Calculated properties

CuBS2 (C222) by r2SCANh → formation energy -0.45 eV atom⁻¹
BeBN (Cmcm) by DFT (r2SCAN) → formation energy -0.70 eV atom⁻¹
Ni3TeO6-type Mn2ScSbO6 by r2SCAN+rVV10 → formation energy -2.37 eV atom⁻¹
Sr2CuF6 (Cmce) by DFT (r2SCAN) → formation energy -3.41 eV atom⁻¹
perovskite InCrO3 by r2SCAN+U → formation energy -2.12 eV atom⁻¹
Na3CoO4 (I-42m) by DFT-PBE → formation energy -1.22 eV atom⁻¹
TiGeI6 (R-3) by rev-vdW-DF2 → formation energy -0.54 eV atom⁻¹
SiO(SO4) (C2/c) by hybrid DFT (HSE06) → formation energy -1.80 eV atom⁻¹
chalcopyrite LiInTe2 (I-42d) by DFT-PBE → formation energy -0.64 eV atom⁻¹
Tl2TeSe4 (Cmcm) by r2SCAN+rVV10 → formation energy -0.22 eV atom⁻¹
YMnCo4 (P6_3mc) by DFT (r2SCAN) → formation energy -0.12 eV atom⁻¹
LaRhIn (P-62m), spin polarisation off by DFT (r2SCAN) → formation energy -0.81 eV atom⁻¹
Na2MnF5 (P4/m) by r2SCAN+U → formation energy -2.83 eV atom⁻¹
RbCo2TeO6 (P312) by r2SCAN+rVV10 → formation energy -1.40 eV atom⁻¹
Yb2AsS (R-3m) by DFT (r2SCAN) → formation energy -1.99 eV atom⁻¹
high-pressure orthorhombic iron tetraphosphide by DFT-PBE → formation energy -0.40 eV atom⁻¹
YbLuGa4Al2 (P4/mmm) by DFT (r2SCAN) → formation energy -0.47 eV atom⁻¹
Sr2SiS4 (P21/m) by r2SCANh → formation energy -1.85 eV atom⁻¹
iodine oxytrifluoride (Cm) by DFT (r2SCAN) → formation energy -1.25 eV atom⁻¹
MoIBr2 (Cmcm) by r2SCAN+U+rVV10 → formation energy -0.73 eV atom⁻¹
ThTi2N4 (I-42d) by DFT (r2SCAN) → formation energy -1.64 eV atom⁻¹
LiMgH4 (R-3m) by DFT (r2SCAN) → formation energy 0.02 eV atom⁻¹
half-Heusler TmPtSb by DFT (r2SCAN) → formation energy -1.37 eV atom⁻¹
Ag2Cu2O3 (I4_1/amd) by r2SCAN+rVV10 → formation energy -0.52 eV atom⁻¹
Mn4SbTe3 (P6_3/mmc) by DFT (r2SCAN) → formation energy -0.41 eV atom⁻¹
PbMgF6 (Fm-3m) by DFT (r2SCAN) → formation energy -2.73 eV atom⁻¹
NaAu3Tl2As2 (R3m), spin polarisation off by r2SCAN+rVV10 → formation energy -0.16 eV atom⁻¹
La2PbSb4 (P-4m2) by r2SCAN+rVV10 → formation energy -0.85 eV atom⁻¹
calcium zirconium trioxide (R-3) by hybrid DFT (HSE06) → formation energy -3.42 eV atom⁻¹ [measured: CaZrO3 (Pnma): formation enthalpy = -1767 kJ/mol (298 K, Kubaschewski's thermochemical tables)]
ZrNbAl (I4/mmm) by DFT (r2SCAN) → formation energy -0.34 eV atom⁻¹
Li2Ba2BeSi5O14 (C2) by DFT (r2SCAN) → formation energy -3.03 eV atom⁻¹
Re4Os3B3 (P6_3mc) by DFT (r2SCAN) → formation energy -0.10 eV atom⁻¹